DFT results

Formula  Space group  System  Method  Theoretical band gap [eV]  lab value
C10H12Cl2CuN4O2  P-1, triclinic  -  HSE06+D3(BJ)  3.14  -
InSbF6  C2/m  -1.5% uniaxial strain along [100]  DFT-LDA  2.70  -
C4H4I2HgN2  C2/c, monoclinic  -  HSE06+D3(BJ)  2.47  -
Zr4GaB  P4/mcc, tetragonal  at 10 GPa  DFT (PBEsol)  0.00  -
AgHg2GaTe4  I-42m, tetragonal  -  HSE06 hybrid DFT  0.55  -
GaAlAs2  C2/m  on the lattice of GaAlP2  B3LYP  1.10  -
MnCr5  Cmmm, orthorhombic  -  mBEEF  0.00  -
In2B2Al3P7  R3m, rhombohedral  -  r2SCAN meta-GGA  0.43  -
Mo2Re2S5TeSe2  Pm  +1.5% uniaxial strain along [100], other dimensions held  r2SCAN meta-GGA  0.00  -
C3H6N8O  P21/c, monoclinic  at 1 GPa  HSE06+D3(BJ)  4.31  -
TiGeO4  I-4  -  HSE06 hybrid DFT  6.19  -
α-NiMoO4  C2/m  +2.4% biaxial strain in the (001) plane, other dimensions held  HISS  5.00  unstrained NiMoO4 (monoclinic alpha-NiMoO4, C2/m): band gap 2.35 eV (powder, UV-Vis absorption)
Cu2NbVO6  R3, rhombohedral  -4.5% uniaxial strain along [0001]  WC  0.74  -
SO2  Aea2  at 1 GPa  GW (G0W0@r2SCAN)  6.43  -
ordered ScHf0.5Zr1.5Al3  C2, monoclinic  Imm2 order with 33% unlike pairs  HSE06 hybrid DFT  0.00  -
Cu2CdGeS2Te2  Fmm2  -  DFT (PBEsol)  0.00  -